DFT results

## OPb (P6<sub>3</sub>mc)
rev-vdW-DF2 results
cell volume per atom: 22 A^3/atom
measured: OPb (P4/nmm): volume = 19.88 Å³/atom (300 K, diffraction)

## Co<sub>2</sub>Si<sub>2</sub>Zr (I4/mmm), (100) biaxial strain, ε<sub>∥</sub> = +3%, ε<sub>⊥</sub> = 0
v2-sregTM results
density of states within about 0.2 eV of the Fermi energy: 0.513 states/eV per atom

## AlSCl (R3m), +1.6% uniaxial strain along [11-20], other dimensions held
PET-OMAD-S+D3(BJ) (machine-learned potential) results
energy difference ΔE with respect to the unstrained lattice: 1.559 meV/atom
applied uniaxial stress (σ > 0 for tension): 1.414 GPa

## C3H20N4O10 (Fmm2), at 2 GPa
r2SCAN+D3(BJ) results
remark: without LO-TO splitting
top zone-centre optical mode: 3535 cm-1

## TaW3Cu2 (Cmmm)
MVS results
density of states within about 0.2 eV of the Fermi energy: 0.674 states/eV per atom

## BaCu<sub>2</sub>S<sub>2</sub> (I4/mmm), applied [001]–[100] shear of +1.8%
MACE-MPA-0 (machine-learned potential) results
lowest ω<sub>opt</sub>(Γ) (< 0 if imaginary): 55.57 cm-1

## A15 V3Si (Pm-3n), +1% uniaxial strain along [110]
CHGNet 0.3.0 (machine-learned potential) results
cell volume per atom: 13 A^3/atom
measured: unstrained V3Si (Pm-3n): volume = 13.15 Å³/atom (diffraction)

## FePd<sub>7</sub> (Fm-3m), (110) biaxial strain, ε<sub>∥</sub> = +2.25%, ε<sub>⊥</sub> = 0
r2SCAN results
magnetic moment: 0.7 μB per atom

## TaZr<sub>5</sub> (P-62m), with the lattice vectors of Ti<sub>5</sub>Ta
LDA results
density of states within about 0.2 eV of the Fermi energy: 1.198 states/eV per atom

## O<sub>5</sub>Pb<sub>2</sub>Sc<sub>2</sub> (P4/mmm)
mBEEF results
computed band gap: 1.2 eV

## Ag<sub>3</sub>AuBa<sub>3</sub>In<sub>2</sub> (Cm), biaxial ε<sub>∥</sub> = +1%, (100) plane
r2SCAN results
cell volume per atom: 31 A^3/atom

## Pd<sub>2</sub>Pt<sub>5</sub>Zn (I4/mmm), biaxial ε<sub>∥</sub> = -2.4%, (100) plane
PBEsol+DMFT results
largest persistent d-electron local moment in the paramagnet: 0.044 μ_B
maximum equal-time d-shell moment: 0.733 μ_B
quasiparticle mass enhancement: 1.025

## C<sub>18</sub>H<sub>10</sub>Cl<sub>2</sub> (P-1), under 4 GPa
r2SCAN+D3(BJ) results
cell volume per atom: 9 A^3/atom
measured: C18H10Cl2 (P-1) at ambient pressure: volume = 10.80 Å³/atom (293 K, diffraction)

## C<sub>4</sub>Cr<sub>2</sub>NbTa (R-3m), R-3m ordered phase, 20% dissimilar pairs
r2SCAN results
magnetic moment: 0.5 μB per atom

## O<sub>7</sub>Ti<sub>2</sub>V<sub>2</sub> (Fd-3m), with the lattice vectors of Al<sub>2</sub>Ti<sub>2</sub>O<sub>7</sub>
HSE06 results
remark: doubtful: two programs disagree under PBEsol
largest local magnetic moment (spin contribution): 1.921 μ_B

## Re<sub>4</sub>SiV<sub>3</sub> (Pmmm)
r2SCAN results
cell volume per atom: 14 A^3/atom

## CMnN<sub>2</sub> (P6<sub>3</sub>/mmc)
HSE06 results
remark: not the ground state
stiffness matrix element C44: 13.14 GPa
largest local magnetic moment (spin contribution): 4.485 μ_B
Poisson's ratio ν<sub>H</sub> in the Hill approximation: 0.361

## F<sub>2</sub>Hf<sub>2</sub>NbO<sub>8</sub>V (Cm)
HSE06 results
average distance from the Hf site to its 8 nearest neighbors: 2.428 angstrom

## ordered TiS<sub>0.4</sub>Se<sub>1.6</sub> (C2/m)
r2SCAN+rVV10 results
density of states within about 0.4 eV of the Fermi energy: 0.265 states/eV per atom

## Ge<sub>2</sub>Li<sub>2</sub>Te<sub>3</sub> (C2/m)
PBEsol results
heat of formation: -0.4 eV/atom

## B<sub>2</sub>Mn (P6/mmm), with the lattice vectors of NbB<sub>2</sub>
HSE06 results
computed band gap: 0.0 eV
measured: unstrained B2Mn (P6/mmm): band gap = 0 eV (a metal, no gap)

## Sc3Al3WO12 (R3)
GW (G0W0@r2SCAN) results
computed smallest direct gap: 5.494 eV

## L21 CuNi<sub>2</sub>Sn, biaxial ε<sub>∥</sub> = -2%, (111) plane
r2SCAN results
unit-cell parameter a: 5.870 angstrom
density: 9.848 g/cc
mean nearest-neighbour (NN) spacing: 2.517 angstrom
shortest Sn–X distance (X in the first shell): 2.530 angstrom
maximum distance from Sn to its first-shell neighbors: 2.579 angstrom
strain along the (111) plane normal: 1.630 %
measured: unstrained CuNi2Sn (Fm-3m): a = 5.932 Å (diffraction)

## BrClIY (P-1), ε_[010] = +0.5%, uniaxial
r2SCAN+D3(BJ) results
computed smallest direct gap: 3.045 eV